C<sub>6</sub>H<sub>14</sub>Fe<sub>2</sub>N<sub>4</sub>O<sub>4</sub>Se<sub>2</sub> (P-1) was studied in LDA+U, where its calculated VBM–CBM gap equals 1.65 eV. Within PBEsol+DMFT, Al<sub>3</sub>Mo<sub>2</sub> (I4/mmm) is found to have a highest long-lived on-site d-electron moment in the paramagnetic (PM) phase of 0.101 μ_B, a largest instantaneous d-electron local moment of 1.742 μ_B and an effective mass enhancement of 1.106. Al<sub>4</sub>CuAg<sub>2</sub>Ni (P3m1) was studied in TPSS, where its electronic density of states near the Fermi level (within about 0.2 eV) equals 0.202 states/eV per atom. Within PET-OMat-S (machine-learned potential), TiTaRu2Ga4 (P4mm) is found to have a bulk modulus B<sub>0</sub> of 114 GPa. Within HSEsol, TiTa<sub>2</sub>Si<sub>3</sub>C<sub>6</sub> (P3m1) (+3% (11-20) biaxial strain, out-of-plane dimension fixed) is found to have a strain energy per atom of 32.62 meV atom⁻¹ and a half-trace of the in-plane stress tensor (compression negative) of 13.98 GPa. TiAg (Imma) was studied in r2SCAN, where its crystal density equals 7.489 g/cm^3, its average nearest-neighbor distance ⟨d<sub>NN</sub>⟩ equals 2.889 Å, its lattice parameter a equals 5.875 Å, its lattice parameter b equals 8.066 Å and its cell parameter along the c axis equals 5.830 Å. A nanosheet of NbSe<sub>2</sub>Cl<sub>2</sub> (uniaxially strained in-plane by -2%, normal to a shortest lattice vector) was studied in HLE17, where its electron effective mass m* equals 1.24 m0. Within MACE-MPA-0 (machine-learned potential), Nb2CrSi6 (C222) is found to have a bulk modulus B<sub>0</sub> of 207 GPa. Within MACE-MPA-0 (machine-learned potential), HgLaSbS (R-3m) (remark: without LO-TO splitting) is found to have a highest optical phonon frequency at Γ of 215 cm^-1. Within HSE06, AlCoPtMn (F-43m) is found to have a calculated VBM–CBM gap of 0.00 eV. Within HSE06+D3, C<sub>6</sub>H<sub>8</sub>O<sub>4</sub> (P1) is found to have a volume per atom of 8.7 Å³/atom. When it is measured, the volume is 9.21 Å³/atom (293 K, diffraction). 1T-PdSe<sub>2</sub> was studied in LAK (remark: doubtful: it relaxed to a cell whose proportions differ from the given one's by over 8%), where its reflectance R at λ = 589 nm equals 54.24 %, its n(589 nm) equals 3.780, its extinction coefficient k at 589 nm equals 3.193, its n(193 nm) equals 1.434 and its extinction coefficient k at 193 nm equals 0.778. Cu6InSn (P-6m2) was studied in PBEsol, where its electronic density of states near the Fermi level (within about 0.2 eV) equals 0.290 states/eV per atom. Within MACE-MPA-0 (machine-learned potential), Al<sub>3</sub>Co<sub>4</sub>Nb (P4/mmm) (remark: without LO-TO splitting) is found to have a highest optical phonon frequency at Γ of 370 cm^-1. Pt3Cu2 (R-3m) was studied in PET-OMAD-S (machine-learned potential), where its enthalpy of formation equals -0.13 eV per atom. Within MACE-MPA-0 (machine-learned potential), Pb<sub>2</sub>RuLiO<sub>6</sub> (I4/m) (remark: doubtful: it relaxed to a cell whose proportions differ from the given one's by over 8%) is found to have a volume per atom of 12.9 Å³/atom. Within MACE-MPA-0 (machine-learned potential), AgCo<sub>6</sub>Ni (P4/mmm) is found to have a bulk modulus B<sub>0</sub> of 177 GPa. ZrPtSSe3 (Cm) was studied in r2SCAN+D3(BJ), where its enthalpy of formation equals -1.00 eV per atom. MgZn2Se2Te (P3m1) was studied in SCAN (remark: doubtful: it includes the strain energy of another functional's geometry), where its enthalpy of formation equals -0.83 eV per atom. Within PBEsol, Ga<sub>4</sub>ZnMn<sub>5</sub> (P4/mmm) ((001) in-plane biaxial strain of +1.6%) is found to have a total magnetic moment per atom of 1.23 μB/atom. Within r2SCAN, CaSr3Pd (I4mm) is found to have a bulk modulus B<sub>0</sub> of 17 GPa. Within mBEEF, TiNbN2 (P4/mmm) (+0.8% biaxial strain in the (001) plane) is found to have a volume per atom of 10.2 Å³/atom. Within r2SCAN+D3(BJ), Sb<sub>2</sub>PTe<sub>3</sub> (Cm) (-1% [001] uniaxial strain) is found to have a volume per atom of 30.1 Å³/atom. TaAsSe (P4/nmm) was studied in PBEsol+SOC, where its electronic density of states near the Fermi level (within about 0.2 eV) equals 0.735 states/eV per atom. anatase TiO2 (I41/amd) was studied in r2SCAN, where its volume per atom equals 11.5 Å³/atom. Measurements on it find a volume of 11.37 Å³/atom (298 K, diffraction). Within HSE06, PdIrScB<sub>2</sub> (I-4m2) is found to have a volume per atom of 12.1 Å³/atom. RhSc (P4/mmm) was studied in PET-OMat-S (machine-learned potential), where its bulk modulus B<sub>0</sub> equals 135 GPa. Within PBEsol, CdLa<sub>3</sub>O<sub>4</sub> (R-3m) (constrained to the Cm3CdO4 lattice) (remark: doubtful) is found to have an electronic density of states near the Fermi level (within about 0.4 eV) of 0.324 states/eV per atom. Within HSE06, CaSiP<sub>2</sub>O<sub>8</sub> (C2/c) (-3.6% [001] uniaxial strain) is found to have a calculated direct band gap of 8.004 eV. Within PET-OMat-S (machine-learned potential), CuPtCo<sub>4</sub> (P-6) is found to have an elastic stiffness constant C<sub>44</sub> of 67.79 GPa, a Voigt-Reuss-Hill Poisson ratio ν<sub>VRH</sub> of 0.317, a polycrystalline longitudinal elastic wave velocity v<sub>l</sub> of 5.051 km/s, a transverse sound velocity v<sub>t</sub> of the polycrystalline aggregate of 2.616 km/s and a Debye temperature from elastic constants of 381.8 K. Within SG4, Sn<sub>6</sub>Si<sub>3</sub>C (I-4m2) (under 4 GPa) is found to have a volume per atom of 24.1 Å³/atom. Within HSE06, GaScGe (Cmcm) is found to have an electronic density of states near the Fermi level (within about 0.2 eV) of 0.303 states/eV per atom, a polycrystalline shear modulus in the Voigt-Reuss-Hill approximation of 41.55 GPa, a Young's modulus (Voigt–Reuss–Hill average) of 107.5 GPa, a Voigt-Reuss-Hill Poisson ratio ν<sub>VRH</sub> of 0.294, a polycrystalline longitudinal elastic wave velocity v<sub>l</sub> of 4.993 km/s and a transverse sound velocity v<sub>t</sub> of the polycrystalline aggregate of 2.698 km/s.